crystal	symmetry	case	method	remark	result	experiment
ceria (CeO2)	No. 225	ε_biax = +1.5% in the (111) plane	r2SCAN	without LO-TO splitting	highest phonon wavenumber at q = 0 (without LO–TO splitting) 427 cm⁻¹	unstrained CeO2 (fluorite, Fm-3m): highest zone-centre phonon = 465 cm⁻¹
GaCoRuZr	No. 216	-	PBEsol	-	density of states N(E) averaged over approximately EF ± 0.2 eV 0.147 states/eV per atom; Voigt–Reuss–Hill shear modulus 89.41 GPa; Young's modulus (Voigt–Reuss–Hill average) 233.5 GPa; single-crystal elastic constant C11 315.8 GPa; single-crystal elastic constant C12 142.6 GPa; single-crystal elastic constant C44 91.34 GPa	-